According to PBE, rhombohedral GdMnO3 (space group R-3c, No. 167) (remark: not the ground state) has a calculated density of 7.470 g/cm³, an avg. NN distance rNN of 2.051 Å, a lattice constant a of 5.533 Å, a lattice parameter c of 13.09 Å and an avg. NN distance at the Gd site (3 neighbors) of 2.278 Å. According to PBE, monoclinic Fe2GeSi (space group P2_1, No. 4) has a lattice constant a of 4.566 Å, a b lattice parameter of 4.565 Å, a lattice parameter c of 4.575 Å, a calculated density of 7.399 g/cm³, an avg. NN distance rNN of 2.325 Å and an angle β between the conventional lattice vectors a and c of 90.71 degrees. At the GLLB-SC level, a sheet of Bi2ScSbSe2Te4 (remark: doubtful) shows an electron effective mass m* of 0.31 m_0. According to HSE06@PBE, rhombohedral SrHfCO (space group R3m, No. 160) (-0.8% (0001) biaxial strain) has a calculated direct gap Eg,dir of 1.760 eV. At the SCAN level, orthorhombic BeS2 (space group Cccm, No. 66) ((001) biaxial strain, ε∥ = +4.5%, ε⊥ = 0) shows a mh* (harmonic average over directions) of 0.301 m_0, a strain energy of 32.74 meV per atom and a mean in-plane stress σ∥ (positive = tensile) of 5.068 GPa. According to GFN1-xTB (tight binding), orthorhombic AlB3As4 (space group Imm2, No. 44) has a volume per atom of 15.2 Å³ per atom. According to r²SCAN, tetragonal LiAuSb (space group P4_2/mmc, No. 131) has a volume per atom of 22.3 Å³ per atom. Measurements on unstrained MoB2 (P6/mmm) find a volume of 8.27 Å³/atom (diffraction). According to PET-OMAD-S (machine-learned potential), AlB2-type MoB2 (-3% (0001) biaxial strain) has a volume per atom of 8.4 Å³ per atom. At the PBEsol level, monoclinic InAl2N3 (space group Cc, No. 9) (-0.75% (010) biaxial strain) shows an electron effective mass m* of 0.24 m_0. According to PBE+U, BaSb2Cr2O8 (space group R-3) has a largest single-site spin moment (m_max) of 2.940 μ_B. At the PBE level, InBiO2 (space group P63/mmc) shows a calculated density of 7.476 g/cm³, an avg. NN distance rNN of 2.325 Å, a lattice constant a of 3.594 Å, a lattice parameter c of 14.13 Å and an avg. NN distance at the In site (2 neighbors) of 2.294 Å. According to PBE+D3(BJ), trigonal WMoS2Se2 (space group P3m1, No. 156) has a lattice constant a of 3.212 Å, a lattice parameter c of 24.87 Å, a calculated density of 7.498 g/cm³, an avg. NN distance rNN of 2.458 Å, a shortest W–X distance (X in the first shell) of 2.412 Å and a longest W–X distance (X = first-shell neighbor) of 2.531 Å. According to PBEsol, tetragonal GeSiO4 (space group P-42_1m, No. 113) (+2.4% (100) biaxial strain) has a lattice parameter c of 5.731 Å, a calculated density of 5.119 g/cm³, an avg. NN distance rNN of 1.823 Å, a shortest Si–X distance (X in the first shell) of 1.806 Å, a longest Si–X distance (X = first-shell neighbor) of 1.848 Å and a lattice strain Δd/d0 of the (100) planes of -2.365 %. According to PBEsol, cubic Ba2ZrFeO6 (space group Fm-3m, No. 225) (at a pressure of 12 GPa) has a net magnetic moment μ of 0.20 Bohr magnetons per atom. At the PBEsol level, tetragonal BaFCl (space group P4/nmm, No. 129) shows a static dielectric constant κ of 8.9. At the PET-OMat-S (machine-learned potential) level, orthorhombic Ni4SiGe3 (space group Pmn2_1, No. 31) (+3% [001] uniaxial strain, lateral dimensions fixed) shows a strain energy of 6.050 meV per atom and a σ (uniaxial, tension positive) of 4.695 GPa.